DFT results

Calculations on HfWN2 (P-6m2) with DFT-r2SCAN yield an electronic density of states near the Fermi level (within about 0.2 eV) of 0.112 states/eV per atom. When unstrained VC (Fm-3m) is measured, the volume is 9.14 Å³/atom (diffraction). Calculations on rock-salt VC (Fm-3m) (-1.6% biaxial strain in the (001) plane) with PET-MAD-S 1.6 (machine-learned potential) yield an atomic volume of 8.7 Å³ per atom. With PBE+D3(BJ), we obtain for Mo3ReS4Se4 (P-6m2) (+1% biaxial strain in the (0001) plane) (remark: doubtful) a highest spin moment of any atom of 0.350 Bohr magnetons. Calculations on cubic PbTiO3 (Pm-3m) (started as Pmmm) with DFT-HSE06 (remark: doubtful: it includes the strain energy of another functional's geometry) yield a structural energy difference relative to the Pm-3m form of 0.01 meV/atom. Calculations on FePtPdNi (P2/m) (+4.5% uniaxial strain along [100]) with DFT-PBEsol yield a magnetic moment per atom of 1.10 μB per atom. Calculations on a 2D sheet of ordered InSe0.5S0.5 with WC (remark: doubtful) yield an E_vac − E_CBM of 4.53 eV. With rigid-ion Morse (force field), we obtain for BaSrZr2O6 (Pmm2) (+2.4% uniaxial strain along [001]) (remark: doubtful) an atomic volume of 14.8 Å³ per atom. With bond-order (force field), we obtain for ordered CdSe0.5Te0.5 (P3m1) a structural energy difference relative to the P-4m2 form of 9.21 meV/atom. Calculations on Ga2NP (P-4m2) (-2.4% uniaxial strain along [100]) with DFT-PBE yield a softest optical mode frequency at q = 0 (negative if unstable) of 125.5 cm-1. Calculations on BiAsSe4 (I41/a) with DFT-PBE yield an atomic volume of 28.3 Å³ per atom. With DFT-PBEsol, we obtain for ordered ZnS0.5Te0.5 (P3m1) (-0.75% biaxial strain in the (11-20) plane) (remark: without LO-TO splitting) a top zone-centre optical mode of 303 cm-1. Calculations on ordered AlAs0.5Sb0.5 (Pmn21) with DFT-PBEsol yield an orientationally averaged effective hole mass (harmonic average) of 0.331 m_e. With DFT-PBEsol, we obtain for TiWO5 (I4mm) (on the lattice of SnWO5) a calculated bandgap of 0.63 eV. Calculations on Ag2PbGeO4 (P-3m1) (at 4 GPa) with DFT (LDA) yield a lattice constant a of 3.186 angstrom, a cell length c of 12.71 angstrom, a ρ of 8.311 g/cc and an avg. NN distance rNN of 2.054 angstrom. Calculations on Co6TiSiGe5 (P6mm) with SevenNet-l3i5 (machine-learned potential) (remark: without LO-TO splitting) yield a top zone-centre optical mode of 344 cm-1. With DFT-PBEsol, we obtain for Si2GeN4 (P21/m) (-1% uniaxial strain along [010]) a longest Ge bond length in the first coordination shell of 1.851 angstrom and an average transverse strain of 0.197 %. With LDA (VWN), we obtain for PbCdSSe (R3m) (at 4 GPa) a conduction-band effective mass of 0.20 m_e. With AM05, we obtain for TaNbMo2P4 (P3m1) an atomic volume of 14.7 Å³ per atom. Calculations on ordered Sn0.25Si0.25Ge0.5 (Pm) (Pm order with 56% unlike pairs) with GFN1-xTB (tight binding) yield an atomic volume of 25.2 Å³ per atom. With DFT-PBEsol, we obtain for CoPd2Au2Cu (Pm) (-2% biaxial strain in the (001) plane) an electronic density of states near the Fermi level (within about 0.2 eV) of 0.964 states/eV per atom, an electron spin polarization in an energy window around EF of -61.77 % and a highest spin moment of any atom of 1.961 Bohr magnetons. With PBE0@PBE, we obtain for SiS2-type beryllium bromide a calculated bandgap of 7.30 eV. Calculations on SrAl2SnO6 (I-42m) with DFT-PBEsol yield a formation energy of -2.58 eV per atom. With DFT-PBE, we obtain for Hf2CrN3 (P-3m1) (+4.5% biaxial strain in the (0001) plane) an electronic density of states near the Fermi level (within about 0.2 eV) of 0.381 states/eV per atom, a highest spin moment of any atom of 1.626 Bohr magnetons, an energy difference ΔE with respect to the unstrained lattice of 59.85 meV/atom and an average in-plane stress (tensile positive) of 18.45 GPa. With PET-OMat-S (machine-learned potential), we obtain for dinickel germanide (P63/mmc) (at 6 GPa) an atomic volume of 11.5 Å³ per atom.